Calculated properties

Formula; Symmetry; Case; Method; Remark; Result; experiment
CrSbSe; P213; at 300 K; r2SCAN meta-GGA; -; "median mean free path (MFP) of heat-conducting phonons 130 nm; median group velocity vg of the heat carriers 2.4 km s⁻¹; median lifetime of the phonons responsible for heat conduction 46 ps"; -
famatinite Cu3SbS4; -; at 300 K; r2SCAN meta-GGA; -; "κL 6.7 W m-1 K-1; isotopically pure κph 6.8 W m-1 K-1; lattice thermal conductivity at a crystallite size of 100 nm 3.4 W m-1 K-1; thermal diffusivity of the lattice 3.4 mm²/s; CV 1.97 MJ/(m³ K); heat-capacity-weighted anharmonic linewidth-to-frequency ratio in percent 2.3"; thermal conductivity 3.96 W/(m K) (polycrystal, 300 K)
Ge5Si11; P1, #1; p-type carriers; HSE06 + SOC; -; "thermopower at room temperature for a doping level of 1e+18 cm⁻³ 450 μV K⁻¹; thermopower at room temperature for a doping level of 1e+19 cm⁻³ 265 μV K⁻¹; thermopower at room temperature for a doping level of 1e+20 cm⁻³ 125 μV K⁻¹; thermopower at room temperature for a doping level of 1e+21 cm⁻³ 29 μV K⁻¹"; -
Pb6S5; C2/m; -; r²SCAN + SOC; The undoped crystal's own electrons and holes change the coefficient by 10 μV/K or more up to 10²⁰ per cm³ at 300 K, up to 10²⁰ at 600 K and up to 10²¹ at 900 K, and the second set's often at heavier doping and lower temperature too. Those values, of which some even have their sign reversed, hang on the overlap, and on giving electrons and holes the same relaxation time. r2SCAN can close a real gap. HSE06 gives these bands no gap; "σ/τ (no doping, third principal direction, T = 300 K) 24 ×10¹⁸ per Ω m s; σ/τ (no doping, third principal direction, T = 600 K) 31 ×10¹⁸ per Ω m s; σ/τ (no doping, third principal direction, T = 900 K) 38 ×10¹⁸ per Ω m s"; -